Calculated properties

## CaMg<sub>3</sub>H<sub>8</sub> (Immm, orthorhombic), V<sub>Mg</sub><sup>×</sup> (site 1 of 2), 24 atoms per supercell, pure elements as reference
DFT (r2SCAN) results
E<sub>f</sub>: 5.20 eV

## MnZnS<sub>2</sub> (Cm, monoclinic)
DFT-PBE results
maximum atom-resolved spin moment: 3.894 μB

## CdCl<sub>2</sub> (R-3m, rhombohedral), isolated sheet, N = 3 layers
rev-vdW-DF2 results
calculated electronic band gap: 3.51 eV
measured: bulk CdCl2 (R-3m): band gap 6.4 eV (single crystal, near-normal-incidence reflectance)

## Ge-I, (110)-oriented surface, 18.3-Å-thick slab passivated with hydrogen
hybrid DFT (HSE06) results
E<sub>vac</sub> − E<sub>VBM</sub>: 4.67 eV

## HfWO<sub>4</sub>, slab cut parallel to the (010) plane, ~10 Å thick ({110} of the parent tetragonal lattice), outermost O replaced by Se
WC results
calculated electronic band gap: 0.00 eV

## 2H-WSSe, isolated sheet, N = 3 layers
DFT (LDA) results
remark: doubtful
EA: 3.62 eV

## MnBi<sub>2</sub>Se<sub>4</sub> (P-1, triclinic), V<sub>Se</sub><sup>×</sup> (site 3 of 4), 28-site supercell
DFT-PBE results
remark: not the ground state
calculated energy gap between occupied and unoccupied states: 0.186 eV

## PtPdNi2 (Pmmm)
EAM (force field) results
average volume per atom: 12.8 Å³ per atom

## Rb<sub>2</sub>O<sub>6</sub>IBr (R3m, rhombohedral)
DFT (r2SCAN) results
lattice constant a: 6.318 Å
c: 16.03 Å

## KLiTaNbO<sub>6</sub> (R3, rhombohedral)
SevenNet-0 (machine-learned potential) results
formation energy from the elements: -2.56 eV per atom

## ZrPtSi (Pnma, orthorhombic), Ti<sub>Zr</sub>, 12.5% Ti-doped
DFT-PBE results
lattice constant a: 6.622 Å
b-axis lattice constant: 3.913 Å
c: 7.579 Å
average distance from the dopant site to its 15 nearest neighbors: 3.038 Å
relative variation of the volume per atom: -1.095 %

## InAlO<sub>3</sub> (R3, rhombohedral)
SevenNet-0 (machine-learned potential) results
formation energy from the elements: -2.19 eV per atom

## MgZn5O6 (P3m1), neutral Mg-on-Zn antisite (site 1 of 5), 36-atom cell, from the pure elements
MACE-MPA-0 (machine-learned potential) results
E<sub>f</sub>: -2.41 eV

## TiNbRu<sub>4</sub>Al<sub>2</sub> (R-3m, rhombohedral)
PET-OMat-S (machine-learned potential) results
remark: without LO-TO splitting
highest phonon wavenumber at q = 0 (without LO–TO splitting): 306 cm^-1

## TaMoS<sub>4</sub> (P-6m2, hexagonal), Mo<sub>Ta</sub><sup>×</sup>, 24 atoms per supercell, pure elements as reference
PBE+D3(BJ) results
E<sub>f</sub>: 0.43 eV

## TaWMo<sub>2</sub> (Fm-3m, cubic), (110)-oriented surface, film thickness 6.7 Å
DFT-PBEsol results
avg. NN distance r<sub>NN</sub>: 2.682 Å
film thickness t from the outermost nuclear positions: 4.452 Å
shortest interatomic distance d<sub>min</sub>: 2.645 Å